First-principles data

DyRu3B2 (P6/mmm) | DFT (r2SCAN) | theoretical density 10.35 g/cm³ | formation energy with respect to competing phases 1 meV per atom | density of states at the Fermi level 0.60 per eV per atom
cubic sodium tungsten molybdenum oxide (Na16W5Mo3O32) (No. 215) | DFT (r2SCAN) | ΔEf -2.30 eV/atom
tetragonal intermetallic ZrGa3 (No. 139) | DFT (r2SCAN) | ΔEf -0.51 eV/atom
monoclinic K3BO3 (No. 14) | r2SCAN+rVV10 | cell volume per atom 15.9 Å^3/atom
orthorhombic intermetallic TaNbMo (No. 42) | DFT (r2SCAN) | cell volume per atom 17.1 Å^3/atom
monoclinic rubidium iodide (RbI7) (No. 7) | hybrid DFT (HSE06) | calculated minimum vertical gap between the valence and conduction bands 2.14 eV
monoclinic lithium arsenide (LiAs) (No. 14), H_{i} center | the study of a defect (r2SCAN, against HSE06's band edges) | defect formation energy (DFE) with EF at the center of the band gap, under defect-favoring growth conditions 1.56 eV | formation energy of interstitial H⁺ with the Fermi level at the valence band maximum 1.07 eV
L12 Cu3Au (Pm-3m), (221) surface | DFT (PBE) | surface energy 1.26 J m⁻²
hexagonal hafnium indium boride (Hf2InB2) (No. 187) | DFT (r2SCAN) | ΔEf -0.78 eV/atom
tetragonal intermetallic ZrGa2 (No. 129) | DFT (r2SCAN) | cell volume per atom 17.8 Å^3/atom [lab value: ZrGa2 (Cmmm): volume 17.69 Å³/atom (diffraction)]
HgTe (F-43m), (100) surface, another cut | DFT (PBE) | surface energy 0.71 J m⁻²
zinc-blende InP (No. 216) | r2SCAN+rVV10 | ΔEf -0.35 eV/atom [lab value: formation enthalpy -75 kJ/mol (298 K, thermochemical tables)]